Calculated properties

Au2MnRhS4 in P2 (1 + 1 superlattice) was studied in HISS (remark: doubtful: the cell isn't fully relaxed), where its density of states within about 0.4 eV of the Fermi level equals 0.144 states/eV per atom, its spin polarisation near the Fermi level equals 99.81 % and its largest spin moment on one atom equals 3.994 μB.
Within DFT (PBEsol), NbMoRu2Co2 in P-3m1, no. 164 (superlattice, 2/2 stacking) (remark: doubtful: the average over energy may be far from the value at the Fermi level itself, and can even change the other way) is found to have a density of states within about 0.4 eV of the Fermi level of 0.702 states/eV per atom.
Within HSE06 hybrid DFT, ZrVPt4Ga2 in P-6m2, no. 187 (superlattice, 1/1 stacking) is found to have a density of states within about 0.4 eV of the Fermi level of 0.292 states/eV per atom.
Hf2Zr2MnFe3 in P4mm (2 + 2 superlattice) was studied in r2SCAN meta-GGA, where its density of states within about 0.4 eV of the Fermi level equals 1.010 states/eV per atom, its spin polarisation near the Fermi level equals -43.39 % and its largest spin moment on one atom equals 2.888 μB.
Ti2Zn3Rh3 in R-3m, no. 166 (superlattice, 2/2 stacking) was studied in r2SCAN meta-GGA, where its density of states within about 0.4 eV of the Fermi level equals 0.582 states/eV per atom.
Within TM, CrV2C in Cmcm, no. 63 is found to have a density of states within about 0.4 eV of the Fermi level of 0.673 states/eV per atom.
Within r2SCAN-L, La2Ni2SnSiN2 in P2_1/m, no. 11 (superlattice, 2/2 stacking) is found to have a density of states within about 0.4 eV of the Fermi level of 0.427 states/eV per atom.
Within DFT-LDA, NbAlCo4 in Pmma, no. 51 (superlattice, 2/2 stacking) is found to have a density of states within about 0.4 eV of the Fermi level of 1.446 states/eV per atom, a spin polarisation near the Fermi level of -15.90 % and a largest spin moment on one atom of 0.484 μB.
Within WC, MgY3Al2 in P4/mmm, no. 123 is found to have a density of states within about 0.4 eV of the Fermi level of 0.636 states/eV per atom.
MoV4 in I4/m, no. 87 was studied in EV93, where its density of states within about 0.4 eV of the Fermi level equals 1.347 states/eV per atom.
Within DFT-LDA, Ta2NbMo3 in R-3m is found to have a density of states within about 0.4 eV of the Fermi level of 0.831 states/eV per atom.
MoNi3 in P4/mmm, no. 123 was studied in OFR2, where its density of states within about 0.4 eV of the Fermi level equals 1.357 states/eV per atom.
B2 IrAl in Pm-3m, no. 221 was studied in HSE06 hybrid DFT, where its density of states within about 0.4 eV of the Fermi level equals 0.207 states/eV per atom.
Within LAK, MgHf2 in R-3m, no. 166 is found to have a density of states within about 0.4 eV of the Fermi level of 0.523 states/eV per atom.
Within r2SCAN meta-GGA, Ba4ZnCd in P4/mmm (1 + 1 superlattice) is found to have a density of states within about 0.4 eV of the Fermi level of 0.940 states/eV per atom.
Zr2PdAuGa2 in P-3m1, no. 164 (superlattice, 2/2 stacking) was studied in DFT-LDA, where its density of states within about 0.4 eV of the Fermi level equals 0.530 states/eV per atom.
ZnPd3Cu2 in P-3m1, no. 164 was studied in MS-B86bl, where its density of states within about 0.4 eV of the Fermi level equals 0.282 states/eV per atom.
Within HSE06 hybrid DFT, Nb3Ti2Mo2 in R-3m, no. 166 is found to have a density of states within about 0.4 eV of the Fermi level of 0.856 states/eV per atom.
Ru3P2 in P-3m1 was studied in DFT-LDA, where its density of states within about 0.4 eV of the Fermi level equals 0.581 states/eV per atom.
Within optPBE-vdW, Ti4Fe2IrRh in P4/mmm, no. 123 (superlattice, 1/1 stacking) is found to have a density of states within about 0.4 eV of the Fermi level of 0.851 states/eV per atom, a spin polarisation near the Fermi level of 30.62 %, a largest spin moment on one atom of 1.236 μB, a magnetocrystalline anisotropy (positive for an easy axis) of -0.002 meV/atom, a magnetocrystalline anisotropy per volume (positive for an easy axis) of -0.026 MJ/m³ and an orbital moment of the most magnetic element of 0.012 μB.
Within r2SCAN meta-GGA, C54 titanium disilicide in Fddd, no. 70 is found to have a density of states within about 0.4 eV of the Fermi level of 0.338 states/eV per atom, a shear modulus (Hill average) of 122.6 GPa, a Young's modulus (Hill average) of 288.8 GPa, a Poisson's ratio (Hill average) of 0.178, a longitudinal speed of sound in a polycrystal of 8.708 km/s and a transverse speed of sound in a polycrystal of 5.452 km/s. Measurements on TiSi2 (Fddd) find a shear modulus of 115 GPa, a Young's modulus of 255.6 GPa (orthorhombic), a Poisson's ratio of 0.188 (single crystal, Hill average of Nakamura's measured elastic constants), a longitudinal speed of sound of 8.63 km/s (at room temperature, from the elastic constants, on a single crystal) and a transverse speed of sound of 5.34 km/s (at room temperature, from the elastic constants, on a single crystal).
Sc3ZnN in Pm-3m, no. 221 was studied in rSCAN, where its density of states within about 0.4 eV of the Fermi level equals 0.701 states/eV per atom.
Within TASK, Pt2Ni in I4/mmm is found to have a density of states within about 0.4 eV of the Fermi level of 1.005 states/eV per atom, a spin polarisation near the Fermi level of -58.59 % and a largest spin moment on one atom of 1.037 μB.
Pd2B in I4/mcm, no. 140 was studied in DFT (PBEsol), where its density of states within about 0.4 eV of the Fermi level equals 0.386 states/eV per atom.